tetragonal Co4Sn5 (space group P4/mmm) | r2SCAN meta-GGA | mean atomic volume 18.6 Å³ per atom
monoclinic Ru2O2(SO4) (space group P21/c) | r2SCAN+U | calculated density 5.61 g cm⁻³ | E_compound − E_competing phases 17 meV atom⁻¹
monoclinic YPdRuO5 (space group P21/c) | PET-OMat, harmonic, on a structure that the potential relaxed and DFT didn't | frequency of the softest zone-centre optic mode with a machine-learning interatomic potential (negative when imaginary) 72 cm⁻¹ | maximum phonon frequency at Γ from a machine-learned interatomic potential (no NAC) 645 cm⁻¹ | lowest phonon frequency at cell-doubling wavevectors from a machine-learning potential (negative if imaginary) 40 cm⁻¹ | frequency of the most unstable phonon mode with a machine-learned interatomic potential (negative, or 0 if all modes are stable) 0 cm⁻¹ | highest phonon wavenumber calculated with a machine-learning force field 648 cm⁻¹ | MLIP-predicted mean phonon wavenumber 321 cm⁻¹
orthorhombic Mn2Ni3Ga (space group Cmmm) | r2SCAN meta-GGA | shear modulus G 74 GPa | tensile modulus 193 GPa
orthorhombic WNi3Cu2 (space group Pmmn) | r2SCAN meta-GGA | mean atomic volume 11.5 Å³ per atom
cubic ZnSc2Se4 (space group Fd-3m) | G0W0 from r2SCAN (with r2SCAN's spin-orbit coupling added) | computed smallest direct gap from G0W0 with spin-orbit coupling 1.40 eV | computed difference between the direct and fundamental band gaps (G0W0+SOC) 0.00 eV
monoclinic Sr6CoRuSi (space group P21/m) | r2SCAN meta-GGA | site magnetic moment (max.) 1.80 Bohr magnetons | saturation magnetization 0.00 T | absolute spin polarisation at the Fermi level 0.00 % | energy of the lowest non-ferromagnetic order relative to the ferromagnetic state -38 meV per magnetic atom
As2TeS2 (space group C2) | r2SCAN+rVV10 | magnetic moment 0.00 μB/atom
monoclinic Sc2NbO5 (space group P21/c) | r2SCAN meta-GGA | computed smallest direct band-gap energy E_g,dir 0.56 eV
orthorhombic CaPtOF2 (space group Pmm2) | r2SCAN meta-GGA | site magnetic moment (max.) 0.06 Bohr magnetons | saturation magnetization 0.01 T | absolute spin polarisation at the Fermi level 10 %
cubic Cs2MnCl6 (space group Fm-3m) | r2SCAN+U+rVV10 | magnetic moment 0.00 μB/atom
rhombohedral Sb2As2Se3 (space group R-3m) | optB86b-vdW | calculated density 5.92 g cm⁻³ | E_compound − E_competing phases 30 meV atom⁻¹ | density of states at the Fermi level 0.06 per eV per atom
triclinic Ag2IrWO6 (space group P-1) | r2SCAN meta-GGA | computed VBM–CBM gap 0.72 eV
orthorhombic CoMn2S3 (space group Cmc21) | r2SCAN+rVV10 | mean atomic volume 20.0 Å³ per atom
CaRu2Se5 (space group Pca21) | r2SCAN meta-GGA | ΔE_f -0.85 eV per atom
AgFe2F8 (space group Pmna) | r2SCAN+U | calculated density 4.37 g cm⁻³ | E_compound − E_competing phases 65 meV atom⁻¹
rhombohedral Ba4HfIr2O12 (space group R-3m) | HSE06 hybrid DFT | computed smallest direct band-gap energy E_g,dir 2.05 eV
K2GeSiB6 (space group R3m) | HSE06 hybrid DFT | computed VBM–CBM gap 3.25 eV
trigonal ZrNbMn3Ga (space group P-3m1) | r2SCAN meta-GGA | ΔE_f -0.24 eV per atom
Ti10Mn7C2 (space group I4/mmm) | r2SCAN meta-GGA | mean atomic volume 13.4 Å³ per atom
tetragonal FeF5 (space group I41md) | r2SCAN+U | computed smallest direct band-gap energy E_g,dir 3.36 eV
Cu4MgO5 (space group I4/m) | r2SCAN meta-GGA | mean atomic volume 9.6 Å³ per atom
orthorhombic FeGe (space group Cmcm) | r2SCAN meta-GGA | mean atomic volume 15.0 Å³ per atom; vs lab value: FeGe (P213): volume 12.89 Å³/atom (diffraction)
Hf3MoAs6 (space group Pmc21) | r2SCAN+rVV10 | magnetic moment 0.00 μB/atom